compound  space group  system  functional  result  experiment
Ir$_{3}$NiGe$_{4}$  Pm  (001) face, non-spin-polarized  r2SCAN  specific surface energy 1.7 J/m^2  -
Ga$_{2}$SeS$_{5}$  P1  -  r²SCAN+rVV10, without spin-orbit coupling, over all directions  effective mass of electrons 0.77 m0  -
Zr$_{5}$N$_{6}$  C2/m  interstitial copper (Cu$_{i}$)  r2SCAN  effective volume of one added copper atom 2.3 Å3; Δμ$_{tot}$ of the cell upon incorporation of a single Cu atom 0.00 μ_B  -
Cu2GeS3  Imm2  -  HSE06  calculated direct gap E$_{g}$^dir 0.75 eV; calculated fundamental gap including spin–orbit effects 0.75 eV; ρ 4.39 g/cm^3; energy above the convex hull of competing phases 6 meV atom⁻¹  Cu2GeS3 (Cc): band gap = 1.59 eV (exciton photoluminescence); Cu2GeS3 (β, cubic, F-43m): density = 4.45 g/cm³ (experimental)
InAg$_{2}$F$_{6}$  P4$_{2}$/mnm  -  HSE06  magnetic moment 0.1 μ_B/atom  -
AgCdAlTe3  P-4  neutral Ag vacancy, Ag-rich  r²SCAN+rVV10  formation energy 0.6 eV  -
Pd$_{7}$ScAs$_{2}$  I4/mmm  -  r2SCAN  E$_{form}$ -0.6 eV atom⁻¹  -
CuGaTeS  Cc  -  HSE06  calculated direct gap E$_{g}$^dir 1.62 eV  -
Al$_{2}$Te$_{2}$Se  Cc  -  HSE06  calculated energy band gap 3.0 eV  -
Gd$_{2}$PbO$_{2}$  I4/mmm  -  r2SCAN  bulk elastic modulus 63 GPa  -
Ru$_{3}$Co  P$\bar{6}$m2  (0001) face  RPBE  adsorption energy of atomic hydrogen at the GGA-RPBE level -0.47 eV; adsorption energy of atomic sulfur at the GGA-RPBE level -2.13 eV; RPBE adsorption energy difference E$_{ads}$(H) − E$_{ads}$(S) 1.66 eV  -
GdCsSiS$_{4}$  P2$_{1}$2$_{1}$2$_{1}$  -  an estimate of Ce³⁺'s light (PBEsol ΔSCF and a learned potential's force constants, scaled to measurement)  estimated E$_{em}$ (Ce³⁺, 5d→4f) 2.69 eV  -
TaZrN$_{3}$  Pnma  -  r2SCAN  bulk elastic modulus 284 GPa  -
Ag2HgSnTeSe3  P1  -  r2SCAN  bulk elastic modulus 43 GPa  -
GaFe$_{3}$Li$_{4}$O$_{8}$  P$\bar{4}$m2  -  r²SCAN+U+rVV10  E$_{form}$ -2.0 eV atom⁻¹  -
Au$_{4}$Mg$_{5}$Ge  P4/mmm  (105) face  r2SCAN  work function φ 4.1 eV  -
SnCsSe$_{3}$  P$\bar{1}$  -  HSE06  calculated energy band gap 2.1 eV  -
stannite CdCu$_{2}$GeS$_{4}$  -  -  r2SCAN  E$_{form}$ -0.5 eV atom⁻¹  -
alpha-GaAsO$_{4}$  -  -  evGW0 from r²SCAN  minimum direct band gap (evGW0) 7.16 eV  -
Zn$_{5}$TeSe$_{4}$  I$\bar{4}$  (120) face  r2SCAN  IP 5.8 eV  -
PtNi$_{7}$Si$_{8}$  P$\bar{1}$  (1$\bar{1}$0) face, non-spin-polarized  r²SCAN+rVV10  work function φ 4.6 eV  -
GaSr$_{3}$P$_{3}$  Cmce  face: (2 0 1)  r²SCAN+rVV10, with faces that a learned potential relaxed and DFT didn't  energy of formation of a 5 nm nanocrystal based on surface slabs optimised with an ML potential instead of DFT -1.044 eV atom⁻¹  -
CuCd2GaSeS3  Cm  -  r2SCAN  volume per atom 23 Å^3/atom  -
kawazulite (Bi$_{2}$Te$_{2}$Se)  -  -  rev-vdW-DF2  ρ 7.59 g/cm^3; energy above the convex hull of competing phases -10 meV atom⁻¹  density = 8.08 g/cm³ (kawazulite, calculated from X-ray cell)